Calculated properties

Task: estimate the hybrid DFT (HSE06) result for the (100) facet of Mg2ZnSSe2 in Cmc21, orthorhombic (thickness t = 18.5 Å).
Answer: computed band gap 3.58 eV

Q: What does optB86b-vdW+SOC give for the (11-20) facet of CeAl2Ge2 in P-3m1, trigonal (thickness t = 8.5 Å) (remark: doubtful: it includes the strain energy of another functional's geometry)?
A: The surface energy is 1.12 J/m².

Q: What does HSE06@PBE give for the (101) facet of tetragonal thallium monosulfide in I4/mcm, tetragonal (thickness t = 7.7 Å)?
A: The computed band gap is 2.06 eV.
Measurements on bulk TlS (I4/mcm) find a band gap of 1.1 eV (single crystal).

Q: What does DFT (r2SCAN) give for the (001) facet of Au2Cu3Al2 in C2/m, monoclinic (thickness t = 12.6 Å)?
A: The work function is 4.34 eV.

Task: estimate the r²SCAN+rVV10 result for chromium(V) fluoride in Pbcm, orthorhombic.
Answer: formation energy -2.44 eV per atom
When it is measured, the formation enthalpy is -1244 kJ/mol (give or take 0.021, at 298 K, from gas-phase and heterogeneous equilibria).

Task: estimate the HSE12s result for a (001) film of Zn3In (about 8 Å thick, with Cd for the outermost In).
Answer: work function 4.19 eV

Task: estimate the vdW-DF2 result for kapellasite (H6Cu3ZnO6Cl2) (remark: doubtful).
Answer: computed widest gap near the Fermi level 1.315 eV

Task: estimate the DFT-PBEsol result for the (110) facet of Mg3Y2 in P4/mmm, tetragonal (thickness t = 7.9 Å).
Answer: surface energy 0.97 J/m²

Q: What does r²SCAN+rVV10 give for the (001) facet of r-TiAl2 (thickness t = 18.1 Å)?
A: The density of states within about 0.2 eV of the Fermi level is 0.409 states/eV per atom.

Task: estimate the hybrid DFT (HSE06) result for Rb5Cl4I in C2/m, monoclinic.
Answer: computed smallest direct gap 4.959 eV

Q: What does PBEsol+DMFT give for TiBi2FeO6 in R3, rhombohedral?
A: The largest lasting moment of a d shell in the paramagnet is 3.835 μB and the largest instantaneous moment of a d shell is 3.859 μB.

Q: What does hybrid DFT (HSE06) give for TaSiC2 in Cm (remark: doubtful: it includes the strain energy of another functional's geometry)?
A: The formation energy is 0.00 eV per atom.

Task: estimate the DFT (r2SCAN) result for the (100) facet of SrCuCrAs2 in I-4m2, tetragonal (thickness t = 8.0 Å).
Answer: work function 4.09 eV

Task: estimate the DFT (r2SCAN) result for Al8Ge in I4/mmm, tetragonal.
Answer: lattice constant a 8.584 Å and lattice constant c 3.923 Å

Task: estimate the OFR2 result for the (100) facet of Ni3GeSi2 in P21/m, monoclinic (thickness t = 11.4 Å).
Answer: density of states within about 0.2 eV of the Fermi level 0.357 states/eV per atom

Task: estimate the hybrid DFT (HSE06) result for the (10-10) facet of PdNiSn2 in P-3m1, trigonal (thickness t = 13.9 Å).
Answer: density of states within about 0.2 eV of the Fermi level 0.396 states/eV per atom

Q: What does DFT (r2SCAN) give for the neutral barium self-interstitial (Ba_i) in Ba2Pt6GaAs in R-3m, rhombohedral (relative to the pure elements, supercell of 30 atoms)?
A: The formation energy is 1.51 eV.

Q: What does BEEF-vdW give for SrCaIrPtSn4 in Amm2?
A: The density of states within about 0.4 eV of the Fermi level is 0.419 states/eV per atom.

Q: What does DFT (r2SCAN) give for a neutral O interstitial in Ca3Ga4Al2 in C2/m (27-atom cell)?
A: The largest shift of a host atom is 0.725 Å.

Task: estimate the hybrid DFT (HSE06) result for the (110) facet of Y4ScAu5 in P4/mmm, tetragonal (thickness t = 4.9 Å) (remark: doubtful: it includes the strain energy of another functional's geometry).
Answer: surface energy 1.07 J/m²

Q: What does DFT-PBEsol give for the (11-20) facet of Ti4AlSiN2 in P-6m2, hexagonal (thickness t = 7.4 Å)?
A: The work function is 3.44 eV.

Task: estimate the DFT-PBEsol result for substitutional selenium on the iodine site (Se_I) in lithium iodide in Fm-3m, cubic (1 of 27 replaced).
Answer: net spin moment of the cell 1 μB and largest spin moment on one atom 0.197 μB

Q: What does DFT (r2SCAN) give for substitutional cadmium on the thallium site (Cd_Tl) in LuTlS2 in R-3m, rhombohedral (1 of 7 replaced)?
A: The lattice constant a is 3.920 Å, the lattice constant c is 22.42 Å, the mean distance from the doped site to its 6 nearest neighbours is 3.171 Å and the change in volume per atom is -0.967 %.

Task: estimate the DFT (r2SCAN) result for neutral antisite gallium on the titanium sublattice (Ga_Ti) in Ti2Ni2Ga in P4/mbm, tetragonal (relative to the pure elements, supercell of 30 atoms).
Answer: formation energy 0.88 eV

Q: What does hybrid DFT (HSE06) give for BaAg2SiS3Se in Cm, monoclinic?
A: The computed widest gap near the Fermi level is 1.846 eV and the computed gap between filled and empty levels is 1.846 eV.

Task: estimate the hybrid DFT (HSE06) result for Hf substituting for Ti (site 2 of 2) in La4Ti3O12 in R-3 (1 in 6).
Answer: computed widest gap near the Fermi level 4.592 eV and computed gap between filled and empty levels 4.592 eV
In experiments on La4Ti3O12 (R-3), the optical gap is 3.9 eV (at an unstated temperature, from a diffuse-reflectance Tauc plot, on a powder).

Task: estimate the optB88-vdW result for substitutional cobalt on the rhodium site (Co_Rh) in KRhTe2 in P-3m1, trigonal (1 of 9 replaced) (remark: doubtful: it includes the strain energy of another functional's geometry).
Answer: substitution energy 0.94 eV

Q: What does DFT (r2SCAN) give for the (11-20) facet of CoNiCu2 in R3m, rhombohedral (thickness t = 7.4 Å)?
A: The surface energy is 2.16 J/m².

Q: What does optPBE-vdW give for the (001) surface of V7W2Mo2 in C2/m (17.1 Å film)?
A: The density of states within about 0.2 eV of the Fermi level is 0.979 states/eV per atom.

Q: What does rev-vdW-DF2 give for the (110) facet of B2 LuCd (thickness t = 15.3 Å)?
A: The density of states within about 0.2 eV of the Fermi level is 1.024 states/eV per atom.

Q: What does hybrid DFT (HSE06) give for Y3CuAl5 in P-62m, hexagonal (remark: doubtful: it includes the strain energy of another functional's geometry)?
A: The formation energy is -0.57 eV per atom.

Q: What does DFT (r2SCAN) give for neutral antisite aluminum on the calcium sublattice (Al_Ca) (20-fold site) in Ca3Pt7Al2 in C2/m, monoclinic (relative to the pure elements, supercell of 36 atoms)?
A: The formation energy is 2.48 eV.